Task: estimate the r2SCAN meta-GGA result for the Y-Pd-Au-Zn compound Y₄PdAu₂Zn in No. 166 (+2% uniaxial strain along [11-20]).
Answer: D(E) averaged from about 0.2 eV below to about 0.2 eV above EF 0.538 states/eV per atom, strain energy 2.524 meV per atom and stress along the uniaxial loading direction (positive for tension) 1.797 GPa

Q: What does TASK give for Mg1 Pb3 S3 Se1 in No. 160 (+4.5% biaxial strain in the (0001) plane, other dimensions held)?
A: The strong-absorption edge at α = 10 × 10⁴ cm⁻¹ is 3.119 eV, the reflectance R at λ = 589 nm is 27.49 %, the 589 nm refractive index is 3.204, the k (589 nm) is 0.020, the 193 nm refractive index is 1.023 and the k (193 nm) is 1.734.

Task: estimate the r2SCAN meta-GGA result for TaTiIr10 in Pmmm (-1% biaxial strain in the (001) plane).
Answer: D(E) averaged from about 0.4 eV below to about 0.4 eV above EF 0.709 states/eV per atom, strain energy 5.441 meV per atom and average of the two in-plane principal stresses (tension taken as positive) -6.177 GPa

Q: What does HSE06 hybrid DFT give for ordered In₀.₇₅Ga₀.₂₅P in No. 166 (at 3 GPa)?
A: The calculated energy band gap is 0.0 eV.
Measurements on In0.75Ga0.25P (P63mc) find a band gap of 1.6 eV (nanostructure, 10 K, photoluminescence assigned to band-to-band emission).

Q: What does HSE06 hybrid DFT give for strontium platinum silver antimonide (Sr₂Pt₄AgSb₃) in No. 115?
A: The calculated energy band gap is 0.0 eV.

Task: estimate the DFT-LDA result for C₃H₆O in No. 14 (at 1.5 GPa).
Answer: directional harmonic mean hole mass ⟨1/mh*⟩⁻¹ 4.463 m_e

Task: estimate the r2SCAN meta-GGA result for PbCdSe2 in P63mc (-4.5% uniaxial strain along [11-20], other dimensions held).
Answer: electron effective mass m* 0.28 m_e

Q: What does BEEF-vdW give for IrSn4 in P3121?
A: The formation energy from the elements is -0.2 eV/atom.

Q: What does GLLB-SC give for ZrSnS2Se2 in P3m1 (+2.4% biaxial strain in the (0001) plane)?
A: The directional harmonic mean hole mass ⟨1/mh*⟩⁻¹ is 0.751 m_e.

Q: What does r2SCAN meta-GGA give for YAu4Ag2 in I4/mmm?
A: The lattice parameter along the a axis is 7.113 angstrom, the unit-cell parameter c is 5.360 angstrom, the calculated density is 13.38 g/cm^3, the average nearest-neighbour interatomic distance is 2.806 angstrom, the minimum first-shell distance around Au is 2.810 angstrom and the maximum first-shell bond length around gold is 3.337 angstrom.

Q: What does SevenNet-l3i5 (machine-learned potential) give for Pd2PtCd2O8 in C2/m?
A: The average volume per atom is 13 Å^3/atom.

Task: estimate the rev-vdW-DF2 result for Bi3 Sb1 Se2 Te4 in No. 6 (+1% biaxial strain in the (010) plane) (remark: doubtful: the gap is so narrow that the bands may be crossed or inverted).
Answer: calculated energy band gap 0.1 eV

Q: What does r2SCAN meta-GGA give for the Co-Cu-Ni compound Co₃CuNi₄ in No. 123 (on the lattice of Co3CuAl4)?
A: The magnetization M is 1.1 Bohr magnetons per atom.

Q: What does LAK give for Na3MoO4 in I-42m (on the lattice of Na3CrO4)?
A: The magnetization M is 0.1 Bohr magnetons per atom.

Task: estimate the r²SCAN+SOC result for V2Fe in I4/mmm (remark: doubtful).
Answer: magnetization M 0.1 Bohr magnetons per atom

Task: estimate the DFT (PBEsol) result for Cu3TaS3Te in R3m.
Answer: formation energy from the elements -0.5 eV/atom

Task: estimate the SOGGA11 result for RuCo4Ga3 in P4/mmm.
Answer: average volume per atom 13 Å^3/atom

Q: What does PET-OMat-S (machine-learned potential) give for As2 Ga3 P1 in No. 119?
A: The formation energy from the elements is -0.4 eV/atom.

Q: What does TPSS give for Fe2 Ge1 P1 Y1 in No. 107 (+2.4% uniaxial strain along [110])?
A: The D(E) averaged from about 0.2 eV below to about 0.2 eV above EF is 0.522 states/eV per atom.

Q: What does r2SCAN meta-GGA give for titanium niobium vanadium nitride (TiNbV₂N₄) in No. 123 (+1% biaxial strain in the (110) plane)?
A: The lattice parameter along the a axis is 3.001 angstrom, the unit-cell parameter c is 8.533 angstrom, the calculated density is 6.453 g/cm^3, the average nearest-neighbour interatomic distance is 2.095 angstrom, the minimum first-shell distance around Ti is 2.093 angstrom and the maximum first-shell bond length around titanium is 2.139 angstrom.

Task: estimate the rVV10 result for C12H8AuN5O3 in C2 (+0.75% biaxial strain in the (001) plane) (remark: doubtful).
Answer: electron effective mass m* 4.01 m_e

Task: estimate the r2SCAN meta-GGA result for ordered Ba₁.₅Ca₀.₅Ti₂O₅ in No. 139.
Answer: lowest optical-branch frequency at the BZ center (negative for an imaginary mode) -100.1 cm-1

Task: estimate the AK13 result for ordered AuAlSe₀.₅S₁.₅ in No. 5.
Answer: calculated minimum vertical band gap 2.985 eV

Q: What does r2SCAN meta-GGA give for cadmium titanium oxide (Cd₆TiO₈) in No. 225?
A: The directional harmonic mean hole mass ⟨1/mh*⟩⁻¹ is 0.890 m_e.